Simulation summary

[r2SCAN] LaBiO₂Se (P2₁/m), -3% uniaxial deformation along [001]: theoretical band gap = 2.7 eV
[r²SCAN+rVV10] V2NiSi2 (Immm): density of states within about 0.2 eV of the Fermi level = 0.446 states/eV per atom
[PET-MAD-S 1.6 (machine-learned potential)] RbSnGaF₆ (P1) (remark: doubtful): bulk modulus = 23 GPa
[PET-MAD-S 1.6 (machine-learned potential)] Bi2PbSnO6 (R-3): bulk modulus = 69 GPa
[SevenNet-l3i5 (machine-learned potential)] ordered Ga₀.₅In₀.₅AlO₃ (P3̄m1) (remark: without LO-TO splitting): highest zone-center phonon = 694 cm-1
[HSE06] BaCu₂Se₂ (P3̄m1): theoretical band gap = 1.7 eV [lab value: BaCu2Se2 (Pnma): band gap 1.63 eV (diffuse reflectance)]
[HSE06+BSE] Ba₃HfSn₂O₉ (P3̄m1): refractive index at 589 nm with excitons = 2.095
[LAK] LaV2Si2C (P4/mmm): density of states within about 0.2 eV of the Fermi level = 0.574 states/eV per atom
[SOGGA11] SrV2PdSe8 (P-3) (remark: doubtful: the gap is so narrow that the bands may be inverted): hole mass (harmonic mean over directions) = 0.818 m_e
[r2SCAN] ordered Sn₀.₅Ge₀.₁₂₅Si₀.₃₇₅ (R3m), shear strain of +6.75% between the [11̄00] and [0001] directions: mean distance to the nearest neighbour = 2.552 Å, shortest distance from Sn to its first shell of neighbours = 2.600 Å, longest distance from Sn to its first shell of neighbours = 2.792 Å
[PET-OMat-S+D3(BJ) (machine-learned potential)] HP1-SiS₂ (remark: without LO-TO splitting): highest zone-center phonon = 595 cm-1 [lab value: SiS2 (bulk chain structure of edge-sharing tetrahedra, Ibam): highest zone-centre phonon 630 cm⁻¹ (Raman)]
[HSE06] Pb₃SnS₄ (P4/mmm): theoretical smallest direct gap = 0.261 eV
[PET-OMat-S (machine-learned potential)] BaSrRhNiO₆ (F4̄3m) (remark: without LO-TO splitting): highest zone-center phonon = 670 cm-1
[LDA] ordered Hg₀.₂Mg₀.₈S₀.₂Se₀.₈ (R3m): hole mass (harmonic mean over directions) = 0.268 m_e
[HSE06] Au₂In₂Sb (P3̄m1), -3% uniaxial deformation along [112̄0] (remark: doubtful: the k-mesh, or the interpolation on it, may be too coarse): energy relative to the unstrained cell = -2.209 meV/atom, uniaxial stress, positive in tension = 0.272 GPa
[HSE06] CdInAsS (R3m), +1.5% uniaxial deformation along [0001]: theoretical band gap = 0.8 eV
[r2SCAN] Ga5InN6 (P3m1) (remark: without LO-TO splitting): highest zone-center phonon = 741 cm-1
[AM05] MgYZn₂Pb (I4̄m2): lowest optical phonon at the zone centre (negative if imaginary) = 73.58 cm⁻¹
[vdW-DF] Nb₃B₄ (Immm): volume = 11 Å³/atom [lab value: volume 10.97 Å³/atom (diffraction)]
[r²SCAN+D3(BJ)-ATM] LaBiSc2O6 (R3) (remark: without LO-TO splitting): highest zone-center phonon = 686 cm-1
[r²SCAN+D3(BJ)-ATM] K₃LuBr₆ (C2/m) (remark: doubtful: it includes the strain energy of another functional's geometry): formation energy = -2.2 eV/atom
[AM05] ordered Cd₀.₂₅Hg₀.₂₅Zn₀.₅Te (P3m1) (remark: doubtful: it includes the strain energy of another functional's geometry): formation energy = -0.3 eV/atom
[HSE06] MgScTi (P3m1): elastic Debye temperature = 441.1 K
[r²SCAN-L] Pt₃In (Cmmm): volume = 17 Å³/atom [lab value: Pt3In (Pm-3m): volume 15.86 Å³/atom (diffraction)]
[HSE06] Zr₂N₂Se (P6₃/mmc), -0.5% equibiaxial strain in (0001): theoretical band gap = 1.1 eV
[r2SCAN] ordered ZnS₀.₄Se₀.₂Te₀.₄ (R3m): formation energy = -0.7 eV/atom
[r2SCAN] TaMo2AlB8 (P6/mmm): resistivity at 300 K = 29 μΩ cm
[PBEsol] In₂SeBr₄ (I4/mmm): electron effective mass = 0.56 m_e
[sX-LDA] TiMo₃S₂Se₆ (P3m1): density of states within about 0.4 eV of the Fermi level = 0.087 states/eV per atom
[LDA] Al₂LaCu (F4̄3m): volume = 19 Å³/atom
[MACE-MPA-0 (machine-learned potential)] TiVWN₃ (P6̄) (remark: without LO-TO splitting): highest zone-center phonon = 565 cm-1
[PBEsol] LaScNi₂Sn₂ (P3̄m1), shear strain of +1.5% between the [112̄0] and [0001] directions (remark: without LO-TO splitting): highest zone-center phonon = 233 cm-1